First-principles data

r2SCAN+rVV10 run on TlPSe2S (space group P42/mnm) finished: total magnetic moment per atom = 0.0 μB/atom
TASK run on silver hexacyanoiridate(III) (space group Cm) finished: theoretical offset of the lowest direct gap above the band gap from the TASK meta-GGA = 0.25 eV
r2SCAN meta-GGA run on SrCu3Te3 (space group R3m) finished: cell volume per atom = 25 Å³/atom
r2SCAN meta-GGA run on sodium ethanedioate (space group Fddd) finished: total magnetic moment per atom = 0.0 μB/atom
r2SCAN+rVV10 run on CsSn2Br5 (space group I4/mcm) finished: cell volume per atom = 34 Å³/atom [experiment: volume 34.36 Å³/atom (diffraction)]
r2SCAN+rVV10 run on PbTaSe2 (space group P-6m2) finished: cell volume per atom = 24 Å³/atom [experiment: volume 23.96 Å³/atom (diffraction)]
HSE06 hybrid DFT run on AlGeTe3 (space group P-31m) finished: theoretical lowest direct bandgap = 1.81 eV
r2SCAN+rVV10 run on MgAs (space group F-43m) finished: intermediate principal plasma energy normalized to the largest = 1
r2SCAN meta-GGA run on Pd4PtGaAs (space group P4/mmm) finished: cell volume per atom = 15 Å³/atom
r2SCAN+rVV10 run on Ca2InS3 (space group I4/mmm) finished: transparency bandwidth above the lowest plasmon energy = 0.95 eV, bandwidth of hyperbolic dispersion = 1.32 eV, CIE 1976 a,b chroma = 16, CIE 1976 lightness (L*) = 44, CIE a* = -3, colour coordinate b* = -15
r2SCAN+rVV10 run on Rb2SeBr2Cl4 (space group I4/mmm) finished: calculated density = 3.54 g/cm3, E_hull (compound itself excluded from the hull) = 4 meV atom⁻¹, E_coh = 2.68 eV atom⁻¹
r2SCAN+rVV10 run on Cs2Ga18Se19 (space group P-6) finished: formation energy from the elements = -0.7 eV atom⁻¹
r2SCAN meta-GGA run on CaZr2Se4 (space group P2/m) finished: formation energy from the elements = -1.8 eV atom⁻¹
r2SCAN meta-GGA run on Na3Mg(CO3)2Cl (space group Fd-3) finished: ε_∞ = 2.29, wavenumber of the softest optical phonon = 61 cm-1, maximum zone-center phonon frequency with LO-TO splitting = 1565 cm-1, reciprocal effective permittivity for polarons (1/ε∞ − 1/ε0) = 0.259
r2SCAN meta-GGA run on Tl3BiAs2 (space group R3m) finished: total magnetic moment per atom = 0.0 μB/atom
r2SCAN's bands with HSE06's correction to the gap (with spin-orbit coupling) run on BiAlTeO6 (space group P-31c), temperature: 300, carriers: holes, doping: 19 finished: theoretical band gap in the presence of spin-orbit coupling = 3.40 eV
HSE06 hybrid DFT run on PbSnGe2Te4 (space group R3m) finished: theoretical E_gap = 0.7 eV
r2SCAN+rVV10, from the Fermi surface run on ScHfI6 (space group P-31m) finished: mean intraband plasma frequency = 1.74 eV
r2SCAN+rVV10 run on ordered Sc0.5Al0.5N (space group R-3m) finished: total magnetic moment per atom = 0.0 μB/atom
DFT (PBEsol) run on Na2AgPb (space group F-43m) finished: cell volume per atom = 23 Å³/atom
at 0 K, r2SCAN+rVV10 run on MoO3·2H2O (space group P21) finished: maximum r_ij^S = 27.64 pm/V, largest n³r at constant strain = 174.0 pm/V, maximum clamped electro-optic figure of merit n³r/ε (ε along the field) = 6.98 pm/V
r2SCAN meta-GGA run on Na7Zn3Cl13 (space group P63) finished: ε_∞ = 2.39, lowest optical phonon frequency ω_opt(Γ) = 10 cm-1, maximum zone-center phonon frequency with LO-TO splitting = 341 cm-1, average polar-mode frequency ⟨ω⟩ = 57 cm-1
r2SCAN with independent particles and r2SCAN's gap, where absorption reaches 1 per μm run on Na2MgSi (space group P63/mmc) (remark: by direct transitions alone, 0.51 eV above the indirect gap) finished: photon energy at α = 1 × 10⁴ cm⁻¹ = 0.73 eV
phonons alone in r2SCAN, at 300 K run on ThRhAl (space group P-62m) finished: mean free path of conduction electrons at room temperature with the r2SCAN meta-GGA = 4.4 nm
r2SCAN+rVV10 run on AgSn5As3P (space group R3m) finished: formation energy from the elements = 0.0 eV atom⁻¹
r2SCAN meta-GGA run on ScAlGe (space group Cmcm) finished: total magnetic moment per atom = 0.0 μB/atom
r2SCAN meta-GGA run on tetrapotassium orthosilicate (space group P21/c) finished: theoretical E_gap = 3.7 eV
r2SCAN+rVV10 run on α-PdCl2 (space group Pnnm) finished: calculated density = 4.38 g/cm3, E_hull (compound itself excluded from the hull) = 36 meV atom⁻¹, E_coh = 3.03 eV atom⁻¹ [experiment: density 4 g/cm³ (orthorhombic, 291 K); PdCl2 (phase not stated): cohesive energy 2.83 eV per atom (heats of formation)]
r2SCAN meta-GGA run on Rb3LuGe3O9 (space group C2221) finished: calculated density = 4.40 g/cm3, E_hull (compound itself excluded from the hull) = 17 meV atom⁻¹, E_coh = 4.94 eV atom⁻¹
HSE06 hybrid DFT run on La3BiO4Br4 (space group Pmm2) finished: theoretical E_gap = 4.5 eV
r2SCAN meta-GGA run on Cs2Al2As2O7 (space group Imm2) (remark: without LO-TO splitting) finished: highest phonon wavenumber at q = 0 (without LO–TO splitting) = 941 cm-1
HSE06 hybrid DFT run on BaSrHfGeO6 (space group Pmmm) finished: theoretical E_gap = 5.1 eV